Calculated properties

When AsRbZn (P6_3/mmc, no. 194) is calculated with r²SCAN+D3(BJ), the energy of formation is -0.6 eV per atom.

We ran GGA-PBEsol on Co3GaMn2 (Cmmm, no. 65) and found that its net moment is 1.3 μB per atom.

When InRu2Zr (Cmmm, no. 65) is calculated with N12, the density of states within about 0.4 eV of the Fermi level is 0.711 states/eV per atom.

We ran GGA-PBEsol on PbSSeSn (P2/m, no. 10) (-1.5% uniaxial strain along [100]) and found that its lowest optical phonon at the zone centre (negative if imaginary) is -45.74 cm⁻¹.

When Cu2O3Sr (Pmmn, no. 59) (-1.5% uniaxial strain along [001]) is calculated with HSE12s, the calculated band gap is 0.0 eV.

We ran PET-OMAD-S+D3(BJ) (machine-learned potential) on InS (R-3m, no. 166) and found that its volume is 25 Å³ per atom. Experiment gives InS (Pnnm) a volume of 23.29 Å³/atom (diffraction).

When Ti4MoWAl6 (C2/m) (-0.8% uniaxial strain along [010]) is calculated with EAM (force field) (remark: without LO-TO splitting), the top optical phonon is 293 cm⁻¹.

When Na3S2Se2Ta (Fmm2, no. 42) is calculated with HSE, the volume is 30 Å³ per atom.

When Ag2FrRbTe2 (P-3m1, no. 164) is calculated with HISS, the elastic constant C13 is 9.91 GPa, the elastic constant C33 is 29.46 GPa, the elastic constant C44 is 11.06 GPa, the Poisson's ratio (Hill average) is 0.253, the longitudinal speed of sound in a polycrystal is 2.743 km/s and the transverse speed of sound in a polycrystal is 1.577 km/s.

We ran HSE on CsKCd2OSe2 (Cm) and found that its mean distance from Cs to its 2 nearest neighbours is 3.230 Å and its mean distance from K to its 2 nearest neighbours is 2.803 Å.

We ran HSE on scheelite LuO4V and found that its energy of formation is -3.1 eV per atom.

We ran GGA-PBEsol on MoV4 (I4/m, no. 87) and found that its calculated band gap is 0.0 eV.